DFT results

compound	space group	system	functional	remark	result	measured
Nb₃VAu₄	I4/mmm, No. 139	-	HSE06 hybrid DFT	-	net magnetic moment 0.1 μB per atom	-
ordered Ge₀.₅Si₀.₅MoSb	P4̄m2, No. 115	-	HSE06 hybrid DFT	-	volume 18 Å³ per atom	-
rutile SnO2	P42/mnm	+0.8% uniaxial strain along [110]	BEEF-vdW	-	calculated band gap 0.6 eV	unstrained SnO2 (P42/mnm): band gap = 3.5 eV (approximate)
ordered Mg₀.₄Cd₀.₆S₀.₄Se₀.₆	R3m, No. 160	-	DFT (PBEsol)	doubtful	static dielectric constant 9	-
BAl₆P₆As	R3m, No. 160	-	DFT (PBEsol)	-	formation energy -0.4 eV per atom	-
InCl	Cmcm	-	TPSSh	-	volume 29 Å³ per atom	InCl (P213): volume = 29.56 Å³/atom (diffraction)
ordered Al₀.₇₅In₀.₂₅As	P4̄3m, No. 215	pressurized to 3 GPa	DFT (PBEsol)	without LO-TO splitting	highest zone-center phonon frequency 376 cm⁻¹	-
CrFePd₈Au₂	Fmmm, No. 69	-	HISS	not the ground state	volume 15 Å³ per atom	-
Ta₅MoN₆	P6̄, No. 174	-	DFT (PBEsol)	-	volume 11 Å³ per atom	-
MgHg₅Se₄Te₂	P3m1, No. 156	-	PBEsol+D3	-	calculated band gap 0.0 eV	-
Ta₂NbPtS₈	Pmm2, No. 25	-	r2SCAN+D3(BJ)	-	density 6.430 g/cm³; mean distance to the nearest neighbour 2.437 Å; lattice constant a 3.387 Å; lattice constant b 12.16 Å; lattice constant c 5.684 Å; mean distance from the Pt site to its 6 nearest neighbours 2.496 Å	-
Pb₂CdSnS₄	Pmm2, No. 25	-	PET-OMAD-S (machine-learned potential)	-	volume 24 Å³ per atom	-
VSi	P2₁3, No. 198	-	vdW-DF-C09	-	density of states within about 0.2 eV of the Fermi level 0.494 states/eV per atom	-
ordered Zn₀.₂₅Cd₀.₂₅Hg₀.₅Te	P4̄2m, No. 111	-	DFT (PBEsol)	-	lowest optical phonon at the zone centre (negative if imaginary) 19.17 cm⁻¹; mean lattice thermal conductivity at 300 K 1.738 W/(m K); lattice thermal conductivity across the c axis at 300 K 1.832 W/(m K); mean lattice thermal conductivity at 300 K with a single isotope of each element 1.745 W/(m K)	-
CsRbSe	F4̄3m, No. 216	-	r2SCAN meta-GGA	-	volume 47 Å³ per atom	-
NbNi₂Si₂	P4/mbm, No. 127	-	LAK	-	density of states within about 0.2 eV of the Fermi level 0.607 states/eV per atom	-
Sb₂O₅	Fdd2, No. 43	-	DFT (PBEsol)	-	lowest optical phonon at the zone centre (negative if imaginary) 87.68 cm⁻¹; mean electronic relative permittivity 4.554; long-wavelength refractive index (mean over directions) 2.134	Sb2O5 (phase not stated): refractive index = 2 (mean index)
Hf₈Ag₂CuNi	I4/mmm, No. 139	-	HSE06 hybrid DFT	-	calculated band gap 0.0 eV	-
RhAl₃	C2/c, No. 15	-	AM05	-	density of states within about 0.2 eV of the Fermi level 0.396 states/eV per atom	-
RbTlO₂	R3m, No. 160	-	DFT (PBEsol)	-	volume 17 Å³ per atom	-
Au2Ag8InSb	C2/m	-	PET-MAD-S 1.6 (machine-learned potential)	-	volume 19 Å³ per atom	-
Sc₂O₂S	P3̄m1, No. 164	-	r2SCAN meta-GGA	-	density 3.757 g/cm³; mean distance to the nearest neighbour 2.233 Å; lattice constant a 3.541 Å; lattice constant c 6.268 Å; mean distance from the Sc site to its 4 nearest neighbours 2.122 Å	-
Ag₃LuBr₆	R3, No. 146	-	HISS+SOC	-	calculated smallest direct gap 3.926 eV	-
Nb₃Cr	P4/mmm, No. 123	-	optPBE-vdW	-	density of states within about 0.2 eV of the Fermi level 1.181 states/eV per atom; mean Fermi velocity 4.416 10⁵ m/s	-